Calculated properties

According to DFT-r2SCAN, gold cadmium indium sulfide (AuCd$_2$InS$_4$) (#121) has a calculated smallest valence-to-conduction band gap at the same k-point of 0.490 eV. At the evGW0@r2SCAN level, a sheet of magnesium chloride (MgCl$_2$) (remark: doubtful) shows a calculated smallest valence-to-conduction band gap at the same k-point of 10.30 eV. At the AK13 level, InGa5BP7 (R3m) shows a calculated smallest valence-to-conduction band gap at the same k-point of 0.284 eV. At the DFT-HSE06 level, SnGeSi$_6$ (#82) shows a calculated smallest valence-to-conduction band gap at the same k-point of 1.134 eV and a hole effective mass m$_h$* harmonically averaged over directions of 0.203 m0. According to DFT-HSE06, calcium scandium oxide (Ca$_2$Sc$_2$O$_5$) (#55) (6 GPa) has a calculated smallest valence-to-conduction band gap at the same k-point of 5.094 eV. According to r2SCAN0, CaPbTi2O6 (P4mm) has a calculated smallest valence-to-conduction band gap at the same k-point of 5.489 eV. Experiment gives LiAlSe2 (Pna21) a band gap of 3.6 eV (powder, optical band gap). According to evGW@r2SCAN, LiAlSe2 (I-42d) has a calculated smallest valence-to-conduction band gap at the same k-point of 4.809 eV. According to DFT-HSE06, SrNiSeO$_6$ (#149) has a calculated smallest valence-to-conduction band gap at the same k-point of 3.160 eV. According to WC, NaGaAsH (#186) has a calculated smallest valence-to-conduction band gap at the same k-point of 1.201 eV. Measurements on unstrained TiO2 (anatase, I41/amd) find a smallest direct gap of 3.98 eV (experiment quoted from earlier work). According to mBEEF, anatase TiO2 (I41/amd) (+1.12% shear strain between [001] and [100]) has a calculated smallest valence-to-conduction band gap at the same k-point of 2.927 eV. At the DSH level, C$_{18}$H$_{12}$Br$_4$ (#2) (4 GPa) (remark: doubtful: the k-mesh, or the interpolation on it, may be too coarse) shows a calculated smallest valence-to-conduction band gap at the same k-point of 2.119 eV. Experimentally, unstrained GeBi2Te4 (trigonal, R-3m) has a band gap of 0.19 eV. According to DFT-HSE06, GeBi2Te4 (R-3m) (-2.4% uniaxial strain along [11-20]) has a calculated smallest valence-to-conduction band gap at the same k-point of 1.018 eV.